* Cu5Zn2 [C2/m, monoclinic], (001) slab, thickness t = 5.8 Å: DFT-LDA (remark: doubtful: it includes the strain energy of another functional's geometry) surface energy 2.33 J/m²
* VTaO4 [I-4m2, tetragonal], (100) slab, thickness t = 7.7 Å: DFT (PBEsol) work function 4.41 eV
* InGaSeTe [R3m], sheet, 2 layers: r²SCAN+D3(BJ) (remark: doubtful) electron affinity 4.52 eV
* MgZn3O4 [P3m1, trigonal], (11-20) slab, thickness t = 4.9 Å: DFT (PBEsol) surface energy 1.18 J/m²
* SrCaScVO6 [I-4, tetragonal]: LAK (remark: doubtful) electron effective mass 1.30 electron masses
* MgLiBi [F-43m], (110) surface, 4.6 Å film: rSCAN (remark: doubtful: the cells may differ in a second way, such as a distortion that only some of them made, so their differences needn't come from the stated change) ionization energy 4.52 eV
* GaSc2AlO6 [R3]: RPBE (remark: doubtful) hole mass (harmonic mean over directions) 1.091 m_e
* Hf3TiO8 [I-42m, tetragonal]: SCAN (remark: doubtful: it includes the strain energy of another functional's geometry) formation energy -3.76 eV per atom
* Mn2FeCoPd2Ni10 [I4/mmm]: DFT (PBE) (remark: doubtful: it includes the strain energy of another functional's geometry) formation energy -0.07 eV per atom
* MoAsF [R3m, rhombohedral], 2D form, thickness of 3 layers: HSE03 theoretical band gap 0.82 eV
* CuSiO3 [Pmma]: PBE+D3(BJ) (remark: not the ground state) formation energy -1.81 eV per atom
* corundum-type Rh2O3: PBE0@PBE theoretical smallest direct gap 2.925 eV; vs observed: Rh2O3 (III, Pbca): band gap = 1.2 eV
* AuCu2Sn [Cmcm, orthorhombic]: DFT (PBEsol) lattice constant a 5.852 Å, lattice constant b 9.571 Å, lattice constant c 4.409 Å, density 11.91 g/cm³, mean distance to the nearest neighbour 2.683 Å, shortest distance between two atoms 2.649 Å
* Al2In2P2AsSb [Pm, monoclinic]: PET-OMat-S+D3(BJ) (machine-learned potential) bulk modulus 62 GPa
* W [Im-3m, cubic], (110) slab, thickness t = 17.9 Å: DFT (PBEsol) work function 4.93 eV; vs observed: work function = 5.25 eV ((110) face, clean surface)
* Cd8TeS3Se4 [R3m, rhombohedral]: Stillinger-Weber (force field) shear modulus (Hill average) 32.43 GPa, Young's modulus (Hill average) 81.22 GPa, elastic constant C11 100.6 GPa, elastic constant C12 33.47 GPa, elastic constant C13 29.98 GPa, elastic constant C33 104.0 GPa
* Nb3CN2 [P-6m2, hexagonal], (11-20) slab, thickness t = 9.0 Å: MACE-MPA-0 (machine-learned potential) surface energy 2.17 J/m²
* Nb3MoCN2 [I4mm]: PET-OMat-S (machine-learned potential) lowest optical phonon at the zone centre (negative if imaginary) -101.3 cm⁻¹
* Ga3PAs2 [P3m1, trigonal], point defect V_As⁰ (site 2 of 2), relative to the pure elements, supercell of 24 atoms: MACE-MPA-0+D3(BJ) (machine-learned potential) formation energy 2.71 eV
* YNbO4 [P21]: MACE-MPA-0 (machine-learned potential) bulk modulus 129 GPa
* alpha-NiS [P63/mmc], (11-20) surface, 8.5 Å film: WC (remark: doubtful: it includes the strain energy of another functional's geometry) surface energy 0.64 J/m²
* SnGe3O8 [C2/m]: r2SCAN meta-GGA formation energy -1.84 eV per atom
* Si6Ge3CSn2 [Cm]: PET-OMat-S (machine-learned potential) formation energy 0.26 eV per atom
* rutile VO2 [P4_2/mnm, tetragonal]: DFT (PBE) volume 9.9 Å³ per atom; vs observed: volume = 9.77 Å³/atom (diffraction)